Computed values

| Compound | Space group | Case | Method | Remark | Result | experiment |
|---|---|---|---|---|---|---|
| MgCu2SiS4 | No. 31 | Ru-on-Si substitution (Ru(Si)), substituted fraction x = 1/4 | RS-DDH | doubtful | calculated largest spacing between adjacent energy levels near the Fermi level 1.784 eV | undoped MgCu2SiS4 (Pmn21): optical gap = 3.2 eV (at an unstated temperature, by diffuse reflectance) |
| CaZnSbH | No. 156 | neutral Zn on the Ca site (Zn(Ca)), simulation box of 36 atoms | PBEsol | - | calculated largest spacing between adjacent energy levels near the Fermi level 0.268 eV; calculated E_LUMO − E_HOMO 0.268 eV | - |
| Li3HTeO4 | No. 11 | Pb-on-Li substitution (Pb(Li)) (site 1 of 2), substituted fraction x = 1/12 | optB88-vdW | - | calculated largest spacing between adjacent energy levels near the Fermi level 2.133 eV; calculated E_LUMO − E_HOMO 0.000 eV | - |
| stannite Ag2CdSnSe4 | - | - | HSE06 | - | calculated largest spacing between adjacent energy levels near the Fermi level 0.847 eV; calculated E_LUMO − E_HOMO 0.847 eV | - |
| Sb4STe5 | - | free-standing 2D crystal | PBEsol | - | calculated largest spacing between adjacent energy levels near the Fermi level 0.510 eV; calculated E_LUMO − E_HOMO 0.510 eV | - |
| HgZnTe2 | P1 | neutral Zn interstitial, 24-atom cell | LC-ωPBE+SOC | - | calculated largest spacing between adjacent energy levels near the Fermi level 4.199 eV; calculated E_LUMO − E_HOMO 4.199 eV | - |
| zinc-blende GaN | F-43m | - | HSE06 | - | calculated largest spacing between adjacent energy levels near the Fermi level 3.043 eV; calculated E_LUMO − E_HOMO 3.043 eV | band gap = 3.3 eV (zincblende, 0 K, direct) |
| rutile GeO2 | P42/mnm | - | LDA | - | calculated largest spacing between adjacent energy levels near the Fermi level 1.735 eV; calculated E_LUMO − E_HOMO 1.735 eV | band gap = 4.6 eV (rutile) |
| LaAgSeTe | No. 14 | Co-on-Ag substitution (Co(Ag)), 12.5% Co substitution | HSE06 | - | calculated largest spacing between adjacent energy levels near the Fermi level 1.087 eV; calculated E_LUMO − E_HOMO 1.087 eV; M_tot per cell 2 Bohr magnetons; largest local magnetic moment (spin contribution) 1.945 Bohr magnetons | - |
| BeP2 | C2/c | Rh substituting for P (site 1 of 5), 1 in 16 | evGW0@r2SCAN | - | calculated largest spacing between adjacent energy levels near the Fermi level 1.372 eV; calculated E_LUMO − E_HOMO 1.372 eV | - |
| HfS3 | P21/m | - | HSE06+D3(BJ) | - | calculated largest spacing between adjacent energy levels near the Fermi level 1.963 eV; calculated E_LUMO − E_HOMO 1.963 eV | band gap = 2.45 eV (monoclinic P2_1/m, single crystal, UV-VIS absorption) |
| KAgCO3 | Ibca | Si substituting for C, 1 in 4 | DD-RSH-CAM | - | calculated largest spacing between adjacent energy levels near the Fermi level 5.421 eV; calculated E_LUMO − E_HOMO 5.421 eV | - |
| Ca2MnI6 | - | free-standing 2D crystal | LDA | - | calculated largest spacing between adjacent energy levels near the Fermi level 1.941 eV; calculated E_LUMO − E_HOMO 1.941 eV | - |
| double perovskite strontium aluminum tantalate | No. 225 | Pt-on-Ta substitution (Pt(Ta)), substituted fraction x = 1/4 | r2SCANh | - | calculated largest spacing between adjacent energy levels near the Fermi level 3.308 eV; calculated E_LUMO − E_HOMO 0.000 eV; M_tot per cell 1 Bohr magnetons; largest local magnetic moment (spin contribution) 0.347 Bohr magnetons | - |
| In2Ga3AlN6 | No. 146 | C-on-N substitution (C(N)) (site 4 of 4), substituted fraction x = 1/12 | HSE06 | - | calculated largest spacing between adjacent energy levels near the Fermi level 0.936 eV; calculated E_LUMO − E_HOMO 0.759 eV; M_tot per cell 1 Bohr magnetons; largest local magnetic moment (spin contribution) 0.304 Bohr magnetons | - |
| In5GaN6 | No. 8 | - | HSE06 | - | calculated largest spacing between adjacent energy levels near the Fermi level 0.955 eV; calculated E_LUMO − E_HOMO 0.955 eV | - |